Computed values

tetragonal Ba1 Mn1 O6 Si2 (I4/m) by r2SCAN+U → maximum local moment m<sub>max</sub> 4.06 μB, saturation magnetization 0.00 T, min(E<sub>non</sub>-FM) − E<sub>FM</sub> -48 meV per magnetic atom
1T-vanadium(II) chloride by r2SCAN+rVV10 → maximum local moment m<sub>max</sub> 2.42 μB, saturation magnetization 0.00 T, min(E<sub>non</sub>-FM) − E<sub>FM</sub> -57 meV per magnetic atom
tetragonal Ir1 O4 Rh1 (I4<sub>1</sub>md) by r2SCAN (remark: the magnetic order is undecided) → maximum local moment m<sub>max</sub> 0.09 μB, saturation magnetization 0.05 T, abs(P(E<sub>F</sub>)) 8 %, min(E<sub>non</sub>-FM) − E<sub>FM</sub> 1 meV per magnetic atom
tetragonal MnV<sub>2</sub>O<sub>4</sub> (I4<sub>1</sub>/amd) by r2SCAN → maximum local moment m<sub>max</sub> 3.91 μB, saturation magnetization 0.15 T, min(E<sub>non</sub>-FM) − E<sub>FM</sub> -48 meV per magnetic atom; vs measured: MnV2O4 (Fd-3m): ordered moment 4.2 μB (for Mn, roughly, at 5 K, by neutron diffraction, on a powder); MnV2O4 (spinel, Fd-3m): saturation moment per atom 0.3 μB